Computed values

RbYTlInI$_{6}$ [R3] by HSE06 hybrid DFT -> formation energy -1.30 eV per atom
Ir$_{7}$Ga [Fm$\bar{3}$m] by HSE06 hybrid DFT -> formation energy -0.14 eV per atom
Ba2CaZn11 [Immm] by r2SCAN meta-GGA -> formation energy -0.20 eV per atom
SrCaMgAsSb [Cmc2$_{1}$] by DFT-LDA (remark: doubtful: it includes the strain energy of another functional's geometry) -> formation energy -1.04 eV per atom
Zr8Cu2GaPd [P422] by AM05 (remark: doubtful: it includes the strain energy of another functional's geometry) -> formation energy -0.28 eV per atom
V$_{4}$Ni$_{3}$ [P6/mmm] by mBEEF (remark: doubtful: it includes the strain energy of another functional's geometry) -> formation energy -0.20 eV per atom
Na$_{3}$Cu$_{3}$P$_{2}$S$_{8}$ [P1] by DFT (PBEsol) -> formation energy -0.59 eV per atom
Bi$_{2}$Te$_{3}$ [Pnma] by MACE-MPA-0 (machine-learned potential) (remark: doubtful: it includes the strain energy of another functional's geometry) -> formation energy -0.21 eV per atom; vs expt.: Bi2Te3 (R-3m): formation enthalpy = -79.1 kJ/mol (at 298 K, by electromotive force measurements)
La4Ce2CoSn2 [Amm2] by DFT (PBEsol) -> formation energy -0.34 eV per atom
AuSn$_{3}$Sb [P2$_{1}$/c] by HSE06 hybrid DFT (remark: doubtful: it includes the strain energy of another functional's geometry) -> formation energy 0.06 eV per atom
Ba2Ga2O5 [C2/m] by DFT (PBEsol) -> formation energy -2.33 eV per atom
V$_{8}$Ga$_{2}$C$_{3}$N$_{3}$ [P$\bar{3}$m1] by DFT-LDA (remark: doubtful: it includes the strain energy of another functional's geometry) -> formation energy -0.93 eV per atom
Ba$_{3}$Sr$_{2}$Nb$_{4}$O$_{15}$ [P3m1] by MACE-MPA-0 (machine-learned potential) -> formation energy -3.00 eV per atom
Sn4Hg2Se2STe3 [Pm] by HSE06 hybrid DFT -> formation energy -0.29 eV per atom
Ta$_{4}$Te$_{5}$Se [Pm] by DFT (PBEsol) -> formation energy -0.39 eV per atom
Sc$_{2}$Cu$_{3}$AgAl$_{6}$ [P$\bar{6}$m2] by OFR2 (remark: doubtful: it includes the strain energy of another functional's geometry) -> formation energy -0.31 eV per atom